Calculated properties

Task: estimate the PBEsol result for α-KHF2.
Answer: elastic stiffness c33 48.61 GPa, elastic stiffness c44 11.19 GPa, VRH Poisson's ratio 0.280, longitudinal wave speed c_L in a polycrystal 4.489 km/s, isotropic aggregate V_S 2.480 km/s and Debye temperature Θ_D from the average sound velocity 347.5 K

Task: estimate the LDA result for Al3PAs2 (I-4m2).
Answer: incompressibility 80 GPa

Task: estimate the PET-OMAD-S (machine-learned potential) result for zircon-type LuVO4 (I41/amd).
Answer: lowest zone-center optical phonon frequency (negative if imaginary) 88.95 cm-1

Q: What does PBEsol give for rutile RhO2 (pressurized to 1.5 GPa)?
A: The ρ_0 × λ (∥ c) is 11.95 10⁻¹⁶ Ω m².

Q: What does PBEsol give for CrB-type NbB (ε_[010] = +1%, uniaxial) (remark: without LO-TO splitting)?
A: The ω_max(Γ) is 629 cm-1.

Experiment gives AlSb (F-43m) a volume of 28.86 Å³/atom (diffraction).
Task: estimate the PET-OMAD-S (machine-learned potential) result for zincblende AlSb.
Answer: mean atomic volume 29.1 Å3/atom

Q: What does PBEsol give for Rb2Sb2Al2O7 (P-3m1)?
A: The theoretical bandgap energy is 3.49 eV.

Q: What does r2SCAN give for CaGaO (P4/nmm)?
A: The polarization-averaged intraband plasma energy is 6.230 eV, the Drude ħω_p (ab-plane component) is 7.600 eV, the intraband plasma energy for polarisation parallel to the c axis is 0.952 eV, the orientationally averaged ρλ figure of merit is 15.73 10⁻¹⁶ Ω m² and the ρ_0λ within the basal plane is 10.62 10⁻¹⁶ Ω m².

Q: What does PBEsol give for PdSe (P63/mmc)?
A: The lowest zone-center optical phonon frequency (negative if imaginary) is 86.98 cm-1.

When TiO2 (phase not stated) is measured, the shear modulus is 111 GPa and the Young's modulus is 280 GPa (typical, dense ceramic).
Q: What does PBEsol give for anatase TiO2 (I41/amd)?
A: The G_H is 57.62 GPa, the polycrystalline Young's modulus (Hill) is 157.0 GPa, the elastic stiffness c11 is 357.6 GPa, the elastic stiffness c12 is 153.0 GPa, the elastic stiffness c13 is 148.7 GPa and the elastic stiffness c33 is 192.4 GPa.

Q: What does SCAN give for ScNi2In (Fm-3m)?
A: The theoretical bandgap energy is 0.00 eV.

Task: estimate the PBEsol result for ZrWAl6 (P4/mmm).
Answer: density ρ 5.704 g/cm³, mean nearest-neighbour distance 2.723 Å, lattice parameter a 3.851 Å, unit-cell edge length c 8.578 Å and average distance from the Zr site to its 12 nearest neighbors 2.861 Å

Measurements on Ag (Fm-3m) find a volume of 17.06 Å³/atom (diffraction).
Q: What does PBEsol give for Ag (Fm-3m)?
A: The mean atomic volume is 16.7 Å3/atom.

Task: estimate the BLYP result for CaGa (Cmcm) (at the lattice parameters of CaSi).
Answer: electronic density of states near the Fermi level (within about 0.2 eV) 0.773 states/eV per atom and average Fermi velocity 3.503 10⁵ m/s

Experimentally, Zr2N2S (P-3m1) has a volume of 14.43 Å³/atom (diffraction).
Q: What does MS2 give for Zr2N2S (P-3m1)?
A: The mean atomic volume is 14.5 Å3/atom.

Task: estimate the PBEsol result for Sr5CaN2Bi2 (I4/mmm).
Answer: isotropic aggregate V_S 2.680 km/s and Debye temperature Θ_D from the average sound velocity 293.0 K

Task: estimate the r2SCAN result for NaCl-type YS (pressurized to 1.5 GPa).
Answer: electronic density of states near the Fermi level (within about 0.2 eV) 0.431 states/eV per atom and average Fermi velocity 9.161 10⁵ m/s

As measured, LiZnAs (F-43m) has a band gap of 1.51 eV (300 K, optical absorption edge).
Q: What does HSE06@PBE give for half-Heusler LiZnAs?
A: The theoretical E_g^dir is 1.554 eV.

Task: estimate the PBEsol result for ScCuS2 (P3m1).
Answer: lowest zone-center optical phonon frequency (negative if imaginary) 108.7 cm-1, average lattice thermal conductivity at 300 K 5.333 W/mK, κ_L perpendicular to c at 300 K 5.854 W/mK, c-axis component of the lattice thermal conductivity tensor at 300 K 4.291 W/mK and orientation-averaged phonon thermal conductivity at 300 K for isotopically pure material 5.357 W/mK

Task: estimate the PBEsol result for SrSi2 (R-3m) (remark: without LO-TO splitting).
Answer: ω_max(Γ) 402 cm-1

Task: estimate the r2SCAN result for TiW2 (P-3m1).
Answer: ρ_0λ within the basal plane 7.049 10⁻¹⁶ Ω m² and ρ_0 × λ (∥ c) 7.675 10⁻¹⁶ Ω m²

Q: What does PET-OMAD-S (machine-learned potential) give for NaGe2 (P-3m1)?
A: The G_H is 15.44 GPa, the polycrystalline Young's modulus (Hill) is 39.82 GPa, the elastic stiffness c11 is 85.68 GPa, the elastic stiffness c12 is 32.51 GPa, the elastic stiffness c13 is 16.27 GPa and the elastic stiffness c33 is 29.29 GPa.

Q: What does PBEsol give for W2IrAg (Pmm2) (remark: without LO-TO splitting)?
A: The ω_max(Γ) is 224 cm-1.

Q: What does r2SCAN give for IrO2 (P42/mnm) (pressurized to 1.5 GPa)?
A: The electronic density of states near the Fermi level (within about 0.2 eV) is 0.474 states/eV per atom, the polarization-averaged intraband plasma energy is 3.925 eV, the Drude ħω_p (ab-plane component) is 4.248 eV, the intraband plasma energy for polarisation parallel to the c axis is 3.180 eV, the orientationally averaged ρλ figure of merit is 11.99 10⁻¹⁶ Ω m² and the ρ_0λ within the basal plane is 10.66 10⁻¹⁶ Ω m².

Task: estimate the PBEsol result for Ga2NP (R3m).
Answer: Debye temperature Θ_D from the average sound velocity 451.8 K

In the lab, Nb (Im-3m) at ambient pressure shows a plasma energy of 7.91 eV (from infrared Drude fit, optical) and a product of resistivity and mean free path of 3.72 10⁻¹⁶ Ω m² (the material constant of Mayadas et al.).
Task: estimate the LDA result for Nb (Im-3m) (at 5 GPa).
Answer: electronic density of states near the Fermi level (within about 0.2 eV) 1.424 states/eV per atom, average Fermi velocity 5.918 10⁵ m/s, polarization-averaged intraband plasma energy 9.756 eV and orientationally averaged ρλ figure of merit 3.734 10⁻¹⁶ Ω m²

Task: estimate the PBE result for Ni3S2 (R32).
Answer: electronic density of states near the Fermi level (within about 0.2 eV) 0.424 states/eV per atom

Task: estimate the PBEsol result for hexagonal diamond Si (+2.4% [11-20] uniaxial strain, lateral dimensions fixed).
Answer: E_strain 6.334 meV atom⁻¹ and applied uniaxial stress (σ > 0 for tension) 4.216 GPa

Task: estimate the r2SCAN result for Ti2RuCu (P4/mmm).
Answer: incompressibility 180 GPa

Task: estimate the PBE result for 3C-BaRuO3 (remark: doubtful).
Answer: electronic density of states near the Fermi level (within about 0.2 eV) 0.415 states/eV per atom and maximum spin magnetic moment on a single atom 1.074 μB

Task: estimate the PET-OMAD-S (machine-learned potential) result for TaNi2Ga (Fm-3m).
Answer: G_H 32.58 GPa, polycrystalline Young's modulus (Hill) 92.66 GPa, elastic stiffness c11 209.3 GPa, elastic stiffness c12 191.7 GPa, elastic stiffness c44 71.83 GPa and VRH Poisson's ratio 0.422

Task: estimate the PBEsol result for In2GaN3 (I-4m2).
Answer: density ρ 6.736 g/cm³, mean nearest-neighbour distance 2.063 Å, lattice parameter a 3.398 Å, unit-cell edge length c 14.58 Å and average distance from the N site to its 4 nearest neighbors 2.091 Å